Computed values

Task: estimate the EAM (force field) result for AgCuZr4 (I422).
Answer: cell volume per atom 20.0 Å3/atom

Task: estimate the PET-MAD-S 1.6 (machine-learned potential) result for CuTa2 (P21/m).
Answer: VRH shear modulus G 57.51 GPa, polycrystalline Young's modulus (Hill) 154.6 GPa, isotropic Poisson ratio (VRH) 0.344, longitudinal wave speed cL in a polycrystal 4.043 km/s, transverse acoustic velocity vT in polycrystalline form 1.972 km/s and Debye temperature from elastic constants 262.2 K

Q: What does HSE06+D3 give for BCl3 (P63/m)?
A: The cell volume per atom is 28.9 Å3/atom.
In experiments on it, the volume is 26.21 Å³/atom (diffraction).

Q: What does HSE06 give for BaMnWO6 (P312) (+2% uniaxial strain along [11-20]) (remark: without LO-TO splitting)?
A: The highest-frequency Γ mode without LO–TO splitting is 816 1/cm.

Task: estimate the r2SCAN+D3(BJ) result for TiPt2S2Se4 (P3m1) (remark: without LO-TO splitting).
Answer: highest-frequency Γ mode without LO–TO splitting 332 1/cm

Task: estimate the HSE06+D3(BJ) result for PtSe3TeTi (P3m1).
Answer: E_form -0.81 eV/atom

Task: estimate the SevenNet-l3i5 (machine-learned potential) result for AsCa2La4NSn2 (I4/mmm).
Answer: lowest ω_opt(Γ) (< 0 if imaginary) -49.84 1/cm

Task: estimate the HSE06 result for Cu2InSc (Fm-3m) (on the lattice of GdCu2In) (remark: without LO-TO splitting).
Answer: highest-frequency Γ mode without LO–TO splitting 181 1/cm

Task: estimate the LAK result for TlAsTe2 (R3m) (remark: doubtful: it includes the strain energy of another functional's geometry).
Answer: E_form 0.00 eV/atom

Task: estimate the PBEsol result for RbScTe2 (R-3m) (-0.5% uniaxial strain along [1-100]) (remark: doubtful).
Answer: static εr 16.1

Q: What does LDA give for Bi2SrZn2 (P-3m1)?
A: The cell volume per atom is 27.3 Å3/atom.

Task: estimate the PBEsol result for Al2GaZr (Fmmm).
Answer: DOS within ~0.4 eV of EF 0.336 states/eV per atom and largest normal-mode wavenumber at the simulation cell's Brillouin-zone center 331.5 1/cm